Computed values

Crystal & Space group & System & Theory & Remark & Volume per atom [Å^3/atom] & experimental value \\
\hline
In$_{4}$GaAs$_{2}$Sb$_{3}$ & R3m & +1% biaxial strain in the (001) plane & DFT (PBE) & - & 33.1 & - \\
HfZrN$_{2}$ & P3m1 & - & DFT (PBE) & - & 11.9 & - \\
Cd3HgZnSe5 & P1 & Cm order with 33% unlike pairs & DFT (PBEsol) & - & 27.0 & - \\
Zr$_{2}$TiN$_{3}$ & P2$_{1}$/m & +1% biaxial strain in the (010) plane & DFT (PBEsol) & - & 11.2 & - \\
tetragonal PbTiO$_{3}$ & - & - & r2SCAN meta-GGA & - & 12.9 & volume 12.63 Å³/atom (diffraction) \\
Ti$_{5}$NbN$_{6}$ & P$\bar{3}$m1 & - & DFT (PBE) & - & 9.8 & - \\
Ga$_{2}$Al$_{3}$P$_{4}$As & R3m & - & DFT (PBEsol) & - & 20.8 & - \\
WS$_{3}$ & P4/nmm & - & DFT (PBEsol) & - & 29.2 & - \\
cubic KNbO$_{3}$ & - & at 6 GPa & PET-OMAD-S (machine-learned potential) & - & 12.3 & KNbO3 (P4mm) at ambient pressure: volume 12.98 Å³/atom (diffraction) \\
HfTa$_{4}$W$_{2}$C$_{7}$ & R3m & -1.5% biaxial strain in the (0001) plane & PET-OMat-S (machine-learned potential) & - & 11.0 & - \\
La$_{2}$ScAlO$_{6}$ & P4/mcc & - & SevenNet-l3i5 (machine-learned potential) & - & 12.3 & - \\
C16 Zr$_{2}$Ni & I4/mcm & -1.5% biaxial strain in the (100) plane & r2SCAN meta-GGA & - & 18.1 & unstrained Zr2Ni (I4/mcm): volume 18.32 Å³/atom (diffraction) \\
SnGe$_{5}$Si$_{10}$ & P1 & -2.4% uniaxial strain along [010] & PET-OMat-S (machine-learned potential) & - & 21.8 & - \\
SrBiCuS$_{3}$ & Cmcm & - & PBE+D3(BJ) & - & 22.0 & - \\
In$_{6}$As$_{5}$N & P31m & +2.4% biaxial strain in the (0001) plane & DFT (PBEsol) & - & 26.4 & - \\
SnPbSi2Ge4 & I-4 & -1% biaxial strain in the (001) plane & DFT-LDA & - & 23.7 & - \\
PtNi3Ti2Si2 & Pm & +2.4% uniaxial strain along [001] & DFT (PBEsol) & - & 12.8 & - \\
Si2GeSn & P-4m2 & - & PET-OMat-S (machine-learned potential) & - & 24.9 & - \\
TiSi$_{2}$O$_{6}$ & C2 & -0.5% biaxial strain in the (100) plane & DFT (PBE) & - & 14.1 & - \\
CdCl2 & P-3m1 & - & PET-OMAD-S+D3(BJ) (machine-learned potential) & - & 23.3 & CdCl2 (R-3m): volume 24.94 Å³/atom (diffraction) \\
Ti$_{2}$GeSi$_{3}$ & C2 & - & DFT-LDA & - & 13.9 & - \\
Ba$_{3}$Al$_{2}$In$_{2}$ & Immm & - & vdW-DF-C09 & - & 35.3 & - \\
GeMgO$_{6}$SnZn & #146 & - & DFT (PBEsol) & - & 10.6 & - \\
CoPd & P3m1 & -1.2% uniaxial strain along [0001] & DFT (PBE) & - & 13.3 & - \\
KAlGeO4 & P31c & - & DFT (PBEsol) & - & 15.4 & - \\
Hf$_{3}$ZrSe$_{5}$Te$_{3}$ & Pm & -3% biaxial strain in the (001) plane & PBE+D3(BJ) & - & 24.9 & - \\
Zn2SeTe & P2 & +1.2% biaxial strain in the (100) plane & Stillinger-Weber (force field) & doubtful: it relaxed to a cell whose proportions differ from the given one's by over 8% & 24.4 & - \\
Cu$_{5}$Ge$_{2}$ & R$\bar{3}$m & -3.6% biaxial strain in the (0001) plane & DFT (PBE) & - & 13.5 & - \\
alpha-Sn & Fd$\bar{3}$m & - & DFT-LDA & - & 33.0 & volume 34.19 Å³/atom (diffraction) \\
Zr3Nb2C5 & I4/mmm & at 5 GPa & DFT (PBE) & - & 12.1 & - \\
CaZnGe$_{2}$O$_{6}$ & P4/mmm & - & MACE-MPA-0 (machine-learned potential) & - & 10.6 & CaZnGe2O6 (C2/c): volume 12.01 Å³/atom (298 K, diffraction) \\
GaAs & - & - & WC & - & 22.7 & volume 22.59 Å³/atom (diffraction) \\